DFT results

## S1 Se2 Te1 Zn4 (space group P3m1), superlattice period 1 + 1
r²SCAN results
average volume per atom: 23.3 Å³/atom

## Bi1 Sb1 Se1 Te2, 2D slab
r²SCAN+D3(BJ) results
theoretical lowest direct bandgap: 1.252 eV

## Mo1 S2, 2D slab, bilayer, one layer rotated by 180°, S directly above Mo
PET-MAD-S 1.6+D3(BJ) (machine-learned potential) results
adhesion energy between the two layers: 0.431 J/m^2

## Ca1 La1 (space group P4/mmm), superlattice period 1 + 1
PET-MAD-S 1.6 (machine-learned potential) results
average volume per atom: 38.9 Å³/atom

## Cd2 S1 Se1 (space group P-4m2)
PBEsol results
average volume per atom: 26.5 Å³/atom

## S2 W1, 2D slab
rev-vdW-DF2 results
formation energy from the elements: -0.94 eV atom⁻¹

## C8 Hf1 Ti1 Y2 (space group Pmmm), superlattice period 1 + 1
MS2 results
theoretical band gap: 0.00 eV

## Pb2 S1 Se2 Sn2 Te1 (space group P4/mmm), superlattice period 1 + 1
r²SCAN+rVV10 results
remark: doubtful: it includes the strain energy of another functional's geometry
formation energy from the elements: -0.50 eV atom⁻¹

## A-type Y2O3
PBE results
conduction-band effective mass: 0.79 m_0

## InSe, sheet, two layers, parallel, Se over Se
PBEsol+D3(BJ) results
E_vac − E_CBM: 4.42 eV

## Co1 Ge2 Ni1 Pd2 Si2 (space group Pm), superlattice period 2 + 2
LDA results
theoretical band gap: 0.00 eV

## Hf1 O4 W1 (space group Cmmm)
PBE results
mass density: 9.642 g/cm^3
mean nearest-neighbour distance: 2.042 Å
lattice constant a: 6.830 Å
unit-cell parameter b: 6.990 Å
lattice constant c: 3.076 Å
mean separation ⟨d⟩ between hafnium and its 6 closest neighbors: 2.092 Å

## Pb1 Se1 Sn1 Te1 (space group P4/mmm)
LDA results
formation energy from the elements: -0.35 eV atom⁻¹

## Mo1 S1 Te1, 2D slab, bilayer, parallel stacking, Te above a hollow site
HSE06 results
theoretical band gap: 0.39 eV

## Bi1 Sb1 Sn1 Te4, 2D slab, bilayer, one layer rotated by 180°, Te directly above Sb
PW91 results
remark: doubtful
IP: 4.90 eV

## Hg1 Pb1 Te2, 2D slab
rev-vdW-DF2 results
IP: 5.39 eV

## InS, sheet
PBE+D3(BJ) results
lattice constant a: 3.860 Å
mean nearest-neighbour distance: 2.531 Å
separation of the outermost nuclei along the surface normal: 5.189 Å

## anatase TiO2 (space group I41/amd)
PBE results
lattice constant a: 3.803 Å
lattice constant c: 9.712 Å
mass density: 3.777 g/cm^3
mean nearest-neighbour distance: 1.948 Å
mean separation ⟨d⟩ between titanium and its 6 closest neighbors: 1.967 Å
lab value: a = 3.78, c = 9.49 Å (anatase), density 3.9 g/cm³ (anatase, theoretical density)

## CoCuAs2P2 (space group P1), 4 + 4 superlattice
PBEsol results
theoretical band gap: 0.00 eV

## Cd1 Hg1 S2 (space group Pmn21)
PET-MAD-S 1.6 (machine-learned potential) results
formation energy from the elements: -0.53 eV atom⁻¹

## Au1 Ti1 (space group P-6m2), superlattice period 1 + 1
LDA results
average DOS within approximately ±0.4 eV of the Fermi level: 1.320 states/eV per atom
spin polarization P close to the Fermi level: -0.79 %
maximum spin magnetic moment on a single atom: 0.273 μB
lab value: Au1 Ti1 (orthorhombic Pmma): ordered moment 0.15 μB (for Ti, neutron diffraction)

## hexagonal La2O3
PET-MAD-S 1.6 (machine-learned potential) results
average volume per atom: 16.3 Å³/atom
lab value: La2O3 (Ia-3): volume 18.62 Å³/atom (diffraction)

## Al1 As1 Ga1 Sb1 (space group Pm), superlattice period 1 + 1
PBEsol+D3 results
theoretical band gap: 0.00 eV

## Ge1 Si1 (space group Pmma), superlattice period 4 + 4
PET-OMat-S (machine-learned potential) results
average volume per atom: 22.0 Å³/atom

## Janus SnSSe (space group P3m1)
PBE+D3(BJ) results
lattice constant a: 3.754 Å
lattice constant c: 5.910 Å
mass density: 5.288 g/cm^3
mean nearest-neighbour distance: 2.643 Å
mean separation ⟨d⟩ between tin and its 6 closest neighbors: 2.657 Å

## Al1 In2 N1 Sb2 (space group I-4m2)
PBEsol results
remark: doubtful: the average over energy may be far from the value at the Fermi level itself, and can even change the other way
average DOS within approximately ±0.4 eV of the Fermi level: 0.280 states/eV per atom

## Ag1 Cl2 Na1 (space group Pmmn), superlattice period 2 + 2
r²SCAN results
conduction-band effective mass: 0.36 m_0

## Al3 As2 P1 (space group Imm2)
r²SCAN results
average volume per atom: 22.0 Å³/atom

## As2 Bi1 Br4 P1 Pd4 (space group P1), superlattice period 2 + 2
PBE results
mass density: 6.437 g/cm^3
mean nearest-neighbour distance: 2.444 Å
lattice constant a: 6.027 Å
unit-cell parameter b: 6.964 Å
lattice constant c: 13.95 Å
mean separation ⟨d⟩ between phosphorus and its 4 closest neighbors: 2.360 Å

## Bi1 Sb1 Se2 Te1, 2D slab, two monolayers stacked with a 180° twist, selenium above selenium
LDA results
E_vac − E_CBM: 4.84 eV

## Ag1 Pt1 (space group Pmmn), superlattice period 2 + 2
PET-OMAD-S (machine-learned potential) results
average volume per atom: 15.7 Å³/atom

## SnS2, sheet
rVV10 results
E_vac − E_CBM: 5.35 eV